Simulation summary

r²SCAN run on B2 ScIr in Pm-3m finished: volume per atom = 17 Å^3/atom; vs experiment: volume = 16.48 Å³/atom (diffraction)